DFT results

Li3Mo(PO4)2 (C2/m) | HSE | calculated min. direct gap: 4.04 eV
C9H7Br2NO2 (#9) | HSE | calculated min. direct gap: 4.39 eV | calculated band gap in the presence of spin-orbit coupling: 4.38 eV
monoclinic Li3GaF6 | HSE | calculated min. direct gap: 9.14 eV | calculated band gap in the presence of spin-orbit coupling: 9.14 eV
C13H11Cl2N3O3 (#4) | HSE | calculated min. direct gap: 2.99 eV | calculated band gap in the presence of spin-orbit coupling: 2.99 eV
C18H20CuN2O4 (#2) | HSE | calculated min. direct gap: 3.19 eV
CsZn2UCl8 (#148) | r²SCAN+U | calculated min. direct gap: 2.51 eV | calculated band gap in the presence of spin-orbit coupling: 2.25 eV
BeO (#136) | HSE | calculated min. direct gap: 9.18 eV | calculated band gap in the presence of spin-orbit coupling: 9.13 eV; vs experiment: BeO (P63mc): band gap 10.6 eV; BeO (wurtzite, P63mc): band gap 10.6 eV
CrBrCl2 (C2/m) | HSE | calculated min. direct gap: 3.47 eV
Sr2MgGa2As4 (#12) | HSE | calculated min. direct gap: 0.65 eV | calculated band gap in the presence of spin-orbit coupling: 0.26 eV | calculated smallest same-k valence-to-conduction gap with SOC: 0.65 eV
RbRuOsO6 (#74) | HSE | calculated min. direct gap: 0.45 eV
Zn2FeCr3O8 (#166) | HSE | calculated min. direct gap: 3.37 eV
BiAm3Sn4O14 (#166) | HSE | calculated min. direct gap: 3.04 eV
Mn2Ti3Nb(PO4)6 (#146) | HSE | calculated min. direct gap: 1.35 eV
SrV2O4 (#59) | HSE | calculated min. direct gap: 2.59 eV
CoGaCrO4 (#91) | HSE | calculated min. direct gap: 3.96 eV
Y6TeO12 (#148) | HSE | calculated min. direct gap: 4.91 eV | calculated band gap in the presence of spin-orbit coupling: 4.76 eV | calculated smallest same-k valence-to-conduction gap with SOC: 4.90 eV
VS4Br (C2/c) | HSE | calculated min. direct gap: 0.50 eV
Li5CmO5 (#12) | HSE | calculated min. direct gap: 0.66 eV
TlPbLaBr6 (#163) | HSE | calculated min. direct gap: 4.36 eV | calculated band gap in the presence of spin-orbit coupling: 3.51 eV | calculated smallest same-k valence-to-conduction gap with SOC: 3.51 eV
AgPdPtF6 (P42nm) | HSE | calculated min. direct gap: 1.25 eV
Na2NiOsO6 (#14) | HSE | calculated min. direct gap: 2.05 eV | calculated band gap in the presence of spin-orbit coupling: 1.87 eV
Na2ThBr6 (#58) | HSE | calculated min. direct gap: 5.45 eV | calculated band gap in the presence of spin-orbit coupling: 5.25 eV | calculated smallest same-k valence-to-conduction gap with SOC: 5.34 eV
Ba2CaPo3 (P-3m1) | HSE | calculated min. direct gap: 2.44 eV | calculated band gap in the presence of spin-orbit coupling: 1.15 eV | calculated smallest same-k valence-to-conduction gap with SOC: 1.66 eV
monoclinic Li2ZrO3 (#15) | HSE | calculated min. direct gap: 5.52 eV | calculated band gap in the presence of spin-orbit coupling: 5.52 eV; vs experiment: smallest direct gap 5.5 eV (powder, UV-vis diffuse reflectance)
Mn2Ga2S5 (#164) | GW (G0W0 from r²SCAN) | calculated min. direct gap: 1.84 eV | calculated band gap in the presence of spin-orbit coupling: 1.59 eV | quasi-particle pole strength at the valence band top: 0.74 | quasiparticle renormalization factor Z at the CBM: 0.79; vs experiment: smallest direct gap 1.92 eV (powder, diffuse reflectance), band gap 1.58 eV (powder, diffuse reflectance)
Cs2NpF6 (#164) | r²SCAN | calculated min. direct gap: 1.99 eV | calculated band gap in the presence of spin-orbit coupling: 1.94 eV
Na2MnF4 (#55) | HSE | calculated min. direct gap: 4.98 eV
CaMg2Al2N4 (Cm) | GW (G0W0 from r²SCAN) | calculated min. direct gap: 4.03 eV | quasi-particle pole strength at the valence band top: 0.77 | quasiparticle renormalization factor Z at the CBM: 0.82
Fe3O4F2 (#12) | HSE | calculated min. direct gap: 1.54 eV
Cd6TiO8 (#225) | HSE | calculated min. direct gap: 1.67 eV | calculated band gap in the presence of spin-orbit coupling: 1.66 eV
Ag4AlF7 (C2/m) | r²SCAN | calculated min. direct gap: 1.10 eV
Na3BaCa2BiSb2 (#38) | r²SCAN+rVV10 | calculated min. direct gap: 1.18 eV | calculated band gap in the presence of spin-orbit coupling: 0.80 eV